Calculated properties

DFT-HSE06 run on KNbN2 (I-42d, tetragonal) finished: volume = 18.3 A^3/atom
DFT-r2SCAN run on Y3Tl4Ge (I4/mcm, tetragonal) finished: volume = 25.6 A^3/atom
r²SCAN+rVV10 run on Hg2InSe3Br (P1) finished: volume = 29.4 A^3/atom
r²SCAN+rVV10 run on Ag2ZnTeI2 (Imm2, orthorhombic) finished: volume = 32.0 A^3/atom
DFT-r2SCAN run on Nb6AlSb (Pm-3, cubic) finished: volume = 17.9 A^3/atom
r²SCAN+rVV10 run on Sn3(BO3)2 (R-3c, rhombohedral) finished: volume = 14.4 A^3/atom
r²SCAN+rVV10 run on K2ZrF6 (P-62m, hexagonal) finished: volume = 13.5 A^3/atom [experimental value: K2ZrF6 (Cmcm): volume 14.46 Å³/atom (diffraction)]
r²SCAN+rVV10 run on MgNbC2O5 (C2/m, monoclinic) finished: volume = 12.7 A^3/atom